Crystal	Symmetry	System	Functional	Remark	Result	measured
AuCoAs2	P-3m1	-1.5% biaxial strain in the (10-10) plane	PET-MAD-S 1.6 (machine-learned potential)	-	cell volume per atom 17 Å3/atom	-
InB2AlN4	P3m1	-	optB88-vdW	-	formation enthalpy -0.6 eV atom⁻¹	-
tetragonal KMgSb	P4/nmm	-4.5% equibiaxial strain in (110), other strain components zero	DFT (LDA)	-	lowest zone-center optical phonon frequency (negative if imaginary) 78.41 cm⁻¹	-
monoclinic Mg₃Pb₅Se₂Te₆	Cm	-	r2SCAN+rVV10	-	effective mass of electrons 0.86 m0	-
cubic ordered Si₀.₁₂₅Ge₀.₈₇₅	P4̄3m	biaxially strained by +1% in the (110) plane	GFN1-xTB (tight binding)	-	lowest zone-center optical phonon frequency (negative if imaginary) 62.22 cm⁻¹	-
tetragonal Al₂LaO₆Sc	I4̄2m	pressurized to 1.5 GPa	optB86b-vdW+U	-	calculated lowest direct bandgap 3.076 eV	-
Co3CdN	Pm-3m	-	DFT-PBEsol	-	formation enthalpy -0.1 eV atom⁻¹	-
trigonal Al₂Ni	P3̄m1	biaxially strained by +0.5% in the (0001) plane	DFT (r2SCAN)	-	lowest zone-center optical phonon frequency (negative if imaginary) 175.9 cm⁻¹	-
monoclinic Sb₂Se₃ (diantimony triselenide)	C2/m	-	HSE03	doubtful: the step to a band edge, which was taken from another method's bands, may not hold here	calculated bandgap energy 0.4 eV	Sb2Se3 (orthorhombic, Pnma): band gap 1.2 eV (0 K, approximate)
rutile TiO2	P42/mnm	-	DFT-PBEsol	-	elastic constant C33 497.4 GPa; elastic constant C44 119.0 GPa; νH 0.291	C33 483.95 GPa (rutile, single crystal, 298 K), C44 124 GPa, Poisson's ratio 0.28 (296 K, purity 99.6%, sample density 4.01 g/cm3)
Sc2InN3	C2/m	-	DFT (LDA)	-	calculated bandgap energy 1.3 eV	-
monoclinic O₅SbTa	Pm	pressurized to 6 GPa	DFT-PBE	-	cell volume per atom 14 Å3/atom	-
tetragonal BCo₃N₃	P4/mmm	-	DFT-PBEsol	not the ground state	net spin moment 0.2 Bohr magnetons per atom	-
rock-salt LiCl	Fm-3m	-	DFT-PBE	without LO-TO splitting	highest optical phonon frequency at Γ 170 cm⁻¹	LiCl (Fm-3m): highest zone-centre phonon 201 cm⁻¹ (film, far-infrared transmission)
orthorhombic ordered Sn₀.₂₅Si₀.₇₅O₂	Pmmm	-	BLYP	-	calculated bandgap energy 3.0 eV	-
trigonal NbS₃TeTi	P3m1	fixed TiReS₃Te cell	DFT (LDA)	-	electronic density of states near the Fermi level (within about 0.2 eV) 0.751 states/eV per atom	-
orthorhombic BiCu₆Zn	Pmm2	biaxially strained by +1% in the (010) plane	DFT (r2SCAN)	-	a 4.250 Å; b-axis length 5.651 Å; c-axis lattice parameter 4.650 Å; crystal density 9.749 g cm⁻³; ⟨dNN⟩ 2.543 Å; minimum first-shell distance around Cu 2.435 Å	-
trigonal CuO₃Zn₂	P3m1	ordering with P3m1 symmetry, 17% of pairs unlike	SevenNet-0 (machine-learned potential)	-	formation enthalpy -1.1 eV atom⁻¹	-
tetragonal AsO₈PSc₂	I4̄m2	biaxially strained by +0.75% in the (001) plane	PET-OMat-S (machine-learned potential)	-	strain energy Es 0.822 meV atom⁻¹; average of the two in-plane principal stresses (tension taken as positive) 1.523 GPa	-
orthorhombic CrO₃ (chromic anhydride)	Ama2	-1.5% [001] uniaxial strain	PBE+D3(BJ)	-	longest O bond length in the first coordination shell 1.756 Å; mean transverse normal strain 0.400 %	-
rhombohedral F₆FeNiRb₂	R3m	-	PBE+U	-	a 6.080 Å; c-axis lattice parameter 29.49 Å	-
rhombohedral Ga₅InP₆	R3	-	GFN1-xTB (tight binding)	-	cell volume per atom 23 Å3/atom	-
rhombohedral ordered InP₀.₅As₀.₅	R3m	-	GFN1-xTB (tight binding)	-	cell volume per atom 27 Å3/atom	-
trigonal S₂Se₃Te₃Ti₄	P3m1	-	vdW-DF-cx	-	formation enthalpy -1.2 eV atom⁻¹	-
monoclinic Al₃O₆Y	Pm	-	MACE-MPA-0 (machine-learned potential)	without LO-TO splitting	highest optical phonon frequency at Γ 778 cm⁻¹	-
Sr4Co9In13	P-6m2	-	DFT-PBE	-	formation enthalpy 0.0 eV atom⁻¹	-
rhombohedral Cd₂Li₂NSb	R3m	-	PET-OMat-S (machine-learned potential)	without LO-TO splitting	highest optical phonon frequency at Γ 486 cm⁻¹	-
LiCH3Se3	Pna21	-	r2SCAN+D3(BJ)	doubtful	effective mass of electrons 4.49 m0	-
Sc2GaAl2N5	R3m	-	DFT (LDA)	-	formation enthalpy -1.6 eV atom⁻¹	-
orthorhombic ordered Cd₀.₅Hg₀.₅S	Pmm2	-	DFT-PBE	-	longest Cd bond length in the first coordination shell 2.573 Å	-
GeSi5C5Sn	P3m1	-	rev-vdW-DF2	-	electronic density of states near the Fermi level (within about 0.4 eV) 0.153 states/eV per atom	-
LaBiSc2O6	P3m1	at 2.5 GPa	DFT-PBE	-	calculated lowest direct bandgap 2.070 eV	-